Computed values

At the GGA-PBE level, a neutral sulfur monovacancy in a sheet of MoS2 (biaxial strain ε∥ = +1.5%, cell size 36 atoms) shows a computed largest gap near EF of 1.042 eV and a computed highest occupied to lowest unoccupied eigenvalue gap of 1.042 eV. According to HSE06@PBE, a HfSiO4(110) slab (F-43m, No. 216) (11.7 Å thick film) has an ionisation energy of 6.79 eV. According to r2SCAN+rVV10, an isolated sheet of ZnTa2S4 (P-3m1, No. 164) (1L) has a cleavage energy Ecl of 0.37 J/m^2. In the lab, MoO3 (Pnma) shows a volume of 12.69 Å³/atom (diffraction). According to MACE-MPA-0 (machine-learned potential), cubic MoO3 has a V/N of 14.3 Å3/atom. At the rev-vdW-DF2 level, an isolated sheet of HgPbSe2 (R3m, No. 160) (3L) (remark: doubtful) shows a WF of 6.03 eV. When SiO2 (P42/mnm) is measured, the optical gap is 8.75 eV (single crystal, 290 K, optical absorption threshold). At the r2SCAN+rVV10 level, SiO2 (I4_1/amd, No. 141) shows a computed smallest direct gap of 7.908 eV. According to GGA-PBEsol, lead substituting for lithium (site 1 of 2) in BiNbLi2O6 (R3, No. 146) (1 out of 14) has an a-axis length of 5.400 angstrom, a c of 14.35 angstrom, a mean dopant–neighbour distance over the 6 closest atoms of 2.258 angstrom and a per-atom volume change ΔV/V0 of 2.285 %. According to r²SCAN, a BiLiO3(11-20) slab (R-3c, No. 167) (8.2 Å thick film) has an ionisation energy of 7.58 eV.